monoclinic Ba2O15P5Rb (space group Pc, monoclinic), at the r2SCAN geometry by r²SCAN0 → calculated band gap 8.23 eV
trigonal magnesium antimonide (Mg3Sb2) (space group P-3m1, trigonal), at the r2SCAN+rVV10 geometry by QSGW with the vertex → calculated band gap 0.96 eV [measured: band gap = 0.82 eV (0 K)]
alpha-iron(III) oxide by rev-vdW-DF2 → E_form -1.43 eV per atom [measured: formation enthalpy = -824.25 kJ/mol (298.15 K)]
CuAl2-type iron digermanide by AM05 → cell volume per atom 13.7 Å^3/atom
OsGe2 (space group C2/m) by MS2 → lattice parameter a 8.963 angstrom, unit cell dimension b 3.074 angstrom, cell length c 7.641 angstrom, unit-cell angle β 119.15 deg
hexagonal iron germanide by AM05 → spin magnetic moment of Fe 1.39 μB [measured: ordered moment = 1.7 μB (hexagonal, for Fe, neutron diffraction)]
pyrite-type silicon diarsenide (space group Pa-3, cubic), at the r2SCAN geometry by HSE06 with spin-orbit coupling → calculated band gap 0.00 eV
cubic ruthenium(IV) oxide (RuO2) (space group Pa-3, cubic) by r²SCAN0 → cell volume per atom 9.4 Å^3/atom [measured: RuO2 (P42/mnm): volume = 10.45 Å³/atom (diffraction)]